DFT results

With r2SCAN meta-GGA, we obtain for La2Rh5B4 in Fmmm a cell volume per atom of 14 A^3/atom. Measurements on La2Rh5B4 (Fmmm) find a volume of 14.17 Å³/atom (diffraction).
With r2SCAN meta-GGA, we obtain for MgZnSn in F-43m a r2SCAN square-wire resistivity ρ (w = 8 nm, T = 300 K) of 37.2 μΩ cm.
Calculations on CoRuP2 in Pmn2_1 with r2SCAN meta-GGA yield a cell volume per atom of 12 A^3/atom.
Calculations on VRu3B8 in Pmm2 with DFT-LDA yield a TDDFT absorption depth at 30.4 nm of 25.0 nm, a TDDFT absorption depth at 58.4 nm of 6.1 nm, a R(30.4 nm) from TDDFT of 1.03 % and a R(58.4 nm) from TDDFT of 33.0 %.
With r2SCAN meta-GGA, we obtain for Ru3OsSi4 in Im-3m a resistivity ρ at 300 K of 4 μΩ cm.
Calculations on β-GaO(OH) in Pmn21 with r2SCAN+rVV10 yield a cell volume per atom of 8 A^3/atom. Experiment gives GaO(OH) (Pnma) a volume of 8.22 Å³/atom (293 K, diffraction).
Calculations on KNaZn2As2 in P-3m1 with r2SCAN meta-GGA yield a cell volume per atom of 24 A^3/atom.
Calculations on NaPdCd2 in Fm-3m with r2SCAN, for the best-conducting or the mean polarisation yield a lowest plasmon energy ħω_p (highest-conductivity or averaged polarization) of 7.60 eV.
With r2SCAN, from the Fermi surface, we obtain for Sn2TaS2 in R-3m a mean free-carrier plasma frequency ωpl of 5.31 eV.
Calculations on NaLiCdO2 in P3m1 with r2SCAN meta-GGA (remark: or more) yield a CB to CB+1 separation ΔE at the CBM k-point of 5.00 eV and a smallest splitting between the lowest and next conduction bands near the conduction band minimum of 5.00 eV.
With r2SCAN+D4, we obtain for CuSiSe2I in Pmn2_1 an E_form of -0.4 eV atom⁻¹.
Calculations on RbNa2HSe2 in I4mm with DFT (PBE) yield a D_calc of 2.97 g/cm^3, an E_hull (compound itself excluded from the hull) of 45 meV/atom and an E_coh of 2.58 eV atom⁻¹.